Compound	Space group	System	Method	Remark	Volume [Å^3/atom]	lab value
ordered Sr0.5Ca0.5TiO3	#123	-	r2SCAN	-	11.7	-
KBaI3	P4/mbm	-	PBE	-	56.2	-
SnSrBr2I2	#160	-	LDA	-	35.8	-
silica (SiO2)	#5	under uniaxial strain of -3% in the [010] direction	non-SCC DFTB (tight binding)	-	16.0	unstrained SiO2 (P3221): volume 12.55 Å³/atom (diffraction)
IrNiSi	F-43m	-	PBEsol	-	13.8	-
NiLiSe2S2	P2/m	-	PBEsol	-	17.3	-
Nb4CN3	P3m1	-1.5% biaxial strain in the (0001) plane	PET-MAD-S 1.6 (machine-learned potential)	-	13.4	-
SnTiSr2O6	#87	(100) biaxial strain, ε = -1.5%	PBEsol	-	12.3	-
tetragonal SRO	#140	(110) biaxial strain, ε = +0.5%	MACE-MPA-0 (machine-learned potential)	-	12.6	unstrained SrRuO3 (Pnma): volume 12.08 Å³/atom (diffraction)
ordered WS1.2Se0.8	#8	(001) biaxial strain, ε = -0.8%	PET-OMat-S+D3(BJ) (machine-learned potential)	-	18.4	-
ordered ZnS0.5Se0.5	#156	(0001) biaxial strain, ε = +1.5%	Stillinger-Weber (force field)	-	21.8	-
Zn2Mg6BN	#123	-	PBE	-	17.4	-
FeO4	#15	-	PET-OMAD-S+D3(BJ) (machine-learned potential)	-	12.7	-
LaTiSr2O6	#225	-	r2SCAN	-	15.3	-
B2NP	#8	(001) biaxial strain, ε = +0.75%	GFN1-xTB (tight binding)	-	9.0	-
GdOs2B2	Fddd	-	PBE+U	-	14.9	-
Al4NP2As	#38	P = 8 GPa	PBEsol	-	16.7	-
NaMnSb	P4/nmm	-	PBE	not the ground state	24.4	-
ordered BiSbSe1.5S0.5Te	#6	-	PBE+D3(BJ)	-	28.3	-
ordered HfSe0.5Te1.5	#6	-	PBEsol	-	27.9	-
PdCoFe	#107	-	EAM (force field)	doubtful: it relaxed to a cell whose proportions differ from the given one's by over 8%	12.6	-
CuAsF4	#65	P = 8 GPa	PBEsol	-	12.1	-
LiAuS	Fddd	-	LDA	-	17.5	volume 18.69 Å³/atom (153 K, diffraction)
SnZnSi2O6	C2/c	-	SevenNet-0 (machine-learned potential)	-	13.9	-
K2Au4CdS4	Ibam	+0.5% biaxial strain in the (010) plane	PBE	-	26.1	unstrained K2Au4CdS4 (Ibam): volume 24.60 Å³/atom (diffraction)
orthorhombic indium monosulfide	#58	(001) biaxial strain, ε = -0.75%	PBEsol	-	22.8	unstrained InS (Pnnm): volume 23.29 Å³/atom (diffraction)
ordered Cd0.5Zn0.5S0.75Se0.25	#156	(0001) biaxial strain, ε = +1%	PBEsol	-	22.9	-
titanium diselenide (TiSe2)	#137	-	GFN1-xTB (tight binding)	doubtful	19.5	TiSe2 (P-3m1): volume 21.60 Å³/atom (diffraction)
ordered Ga0.5Al0.5P	#31	-	PBEsol+D3	-	20.3	-
MgZnSeTe	Pmm2	-	PET-OMat-S (machine-learned potential)	-	28.5	-
ordered NiGe0.25Si0.75	#146	-	PET-OMat-S (machine-learned potential)	-	11.9	-
Ag2Cu3Al3	P-6m2	-	PBE	-	15.8	-